First-principles data

With PBEsol, we obtain for tetragonal Sc2Mg4N (I4/mmm, No. 139) a volume of 20.6 Å³/atom.
With r2SCAN+D3(BJ), we obtain for monoclinic C6Cl2N2S4 (P21/c, No. 14) (at 4 GPa) a lattice constant a of 3.509 Å, a lattice constant b of 7.513 Å, a lattice constant c of 15.20 Å, a density of 2.509 g/cm³, a mean distance to the nearest neighbour of 1.486 Å and a shortest distance from Cl to its first shell of neighbours of 1.702 Å. In the lab, C6Cl2N2S4 (P21/c) shows a = 3.85, b = 7.958, c = 15.528 Å (293 K, X-ray diffraction, on the paper's own axes).
Calculations on triclinic C10H8Br2Cl2N2Pd (P-1, No. 2) (at 2 GPa) with r2SCAN+D3(BJ) yield a calculated smallest direct gap of 2.553 eV.
With mBEEF, we obtain for rhombohedral ZnCrO2 (R-3m, No. 166) a net moment of 0.67 μB/atom.